Computed values

| Formula | Space group | Case | Functional | Average volume per atom [Å³ per atom] | lab value |
|---|---|---|---|---|---|
| TaAl3 | Pm-3m | - | PBE | 16.0 | TaAl3 (I4/mmm): volume = 15.75 Å³/atom (293 K, diffraction) |
| InGa2N3 | P63mc | -1% biaxial strain in the (0001) plane | PBE | 13.0 | - |
| Mo2SSe3 | P-3m1 | +0.8% (0001) biaxial strain | PBE+D3(BJ) | 19.3 | - |
| GaInS2 | P-6m2 | -2.4% [0001] uniaxial strain | PBE+D3(BJ) | 23.2 | - |
| Ru2Ir | I4/mcm | - | PBE | 15.2 | - |
| SnNiAg2 | Pm | - | r2SCAN | 17.0 | - |
| zinkosite (ZnSO4) | - | +0.8% [010] uniaxial strain | PBEsol | 11.5 | unstrained ZnSO4 (Pnma): volume = 11.48 Å³/atom (diffraction) |
| In4TeSeS2 | P3m1 | - | PET-MAD-S 1.6+D3(BJ) (machine-learned potential) | 29.0 | - |
| Al4CuRu | Cmmm | -0.5% (100) biaxial strain | optB88-vdW | 14.3 | - |
| NiPtGeSi | P21/m | -1.5% (100) biaxial strain | PET-OMAD-S (machine-learned potential) | 13.9 | - |
| SnTi2Pb3O9 | Cm | -2% [001] uniaxial strain | MACE-MPA-0 (machine-learned potential) | 14.6 | - |
| Mo6SbS8 | R-3 | +4.5% (0001) biaxial strain | LDA | 18.7 | - |
| NbMoS4 | Cmmm | - | PBEsol | 18.8 | - |
| Ru2SrAs2 | I4/mmm | - | PET-OMAD-S (machine-learned potential) | 19.0 | - |
| Cu3S2Se | P-6m2 | +1.2% [0001] uniaxial strain | PBEsol | 17.3 | - |
| Ni6Co2Si3Ge | P3m1 | - | rSCAN | 10.8 | - |
| MnBa3O5 | I4/mcm | - | PBE+U | 17.7 | - |
| Al3Ga2Sb5 | Imm2 | -1.5% (100) biaxial strain | PET-OMAD-S+D3(BJ) (machine-learned potential) | 27.4 | - |
| In2CaSi2 | P4mm | -1% (001) biaxial strain | r2SCAN | 27.5 | - |
| ScAuSSe | P3m1 | - | PBE+D3(BJ) | 23.6 | - |
| Nb2TaCN2 | P-6m2 | +1.5% (0001) biaxial strain | PET-MAD-S 1.6 (machine-learned potential) | 11.4 | - |
| MoW2Si6 | C222 | +1.5% [100] uniaxial strain | MACE-MPA-0 (machine-learned potential) | 13.5 | - |
| ScGa2InN4 | P3m1 | -0.5% [0001] uniaxial strain | PBEsol | 13.1 | - |
| La3BiAl2O9 | P4/mmm | - | MACE-MPA-0 (machine-learned potential) | 13.1 | - |
| GaBNP | P3m1 | - | r2SCAN+rVV10 | 13.2 | - |
| Sn5Ge3 | P-43m | -2.4% (001) biaxial strain | GFN1-xTB (tight binding) | 29.1 | - |
| FeCuOS | P4/nmm | - | rev-vdW-DF2 | 13.9 | volume = 15.78 Å³/atom (296 K, diffraction) |
| zinc-blende ZnS | F-43m | -1.5% biaxial strain in the (110) plane | PET-OMat-S (machine-learned potential) | 19.8 | unstrained ZnS (F-43m): volume = 20.51 Å³/atom (diffraction) |
| dhcp Pd | - | - | PBE | 15.4 | Pd (Fm-3m): volume = 14.71 Å³/atom (diffraction) |
| SnSi5C6 | P3m1 | - | LDA | 11.1 | - |
| Au3K3Sb2 | R-3m | - | PET-OMat-S (machine-learned potential) | 31.8 | volume = 29.83 Å³/atom (diffraction) |
| Zn2GeGa5 | P3m1 | - | PET-MAD-S 1.6 (machine-learned potential) | 19.7 | - |